At the MACE-MPA-0 (machine-learned potential) level, monoclinic HfZr2TiSi4 (No. 6) shows a volume of 16.8 Å³/atom.
According to PBE, wurtzite BeTe (P63mc) has a volume of 22.7 Å³/atom.
According to PBEsol, tetragonal Mg2SnSiN4 (No. 82) (+1.5% biaxial strain in the (001) plane) has a volume of 12.3 Å³/atom.
According to PBEsol, trigonal Cd3Be3S5Se (No. 156) (+2% uniaxial strain along [0001]) has a volume of 19.8 Å³/atom.
At the PBEsol level, VTaO4 (P-4m2) shows a volume of 9.8 Å³/atom.
According to PET-OMat-S (machine-learned potential), FeCoB (Cm) has a volume of 8.8 Å³/atom.
At the MACE-MPA-0 (machine-learned potential) level, Fe5CoTe6 (P-3m1) shows a volume of 18.3 Å³/atom.
According to PET-OMat-S (machine-learned potential), NbCoCu (Imma) has a volume of 13.3 Å³/atom.
At the PBE level, InGaPAs (R3m) (-1% biaxial strain in the (0001) plane) shows a volume of 24.7 Å³/atom.
As measured, CdI2 (R3m) has a volume of 35.47 Å³/atom (diffraction). According to SevenNet-l3i5+D3(BJ) (machine-learned potential), rhombohedral cadmium diiodide (No. 160) has a volume of 35.5 Å³/atom.
Measurements on ZrRh (Pm-3m) find a volume of 17.89 Å³/atom (diffraction). According to vdW-DF-C09, ZrRh (Pm-3m) has a volume of 17.3 Å³/atom.
At the PBEsol level, hexagonal SrPtSb (No. 187) shows a volume of 26.1 Å³/atom.
At the PBEsol level, HfMo3N4 (P-3m1) (-3% biaxial strain in the (0001) plane) shows a volume of 9.8 Å³/atom.
At the PBEsol level, GaAlS3 (Cm) shows a volume of 18.8 Å³/atom.
According to PBEsol, trigonal ordered ZnS0.5Te0.5 (No. 156) (-2.25% uniaxial strain along [1-100]) has a volume of 23.2 Å³/atom.
At the Stillinger-Weber (force field) level, tetragonal ordered Cd0.2Zn0.8Se (No. 119) shows a volume of 23.7 Å³/atom.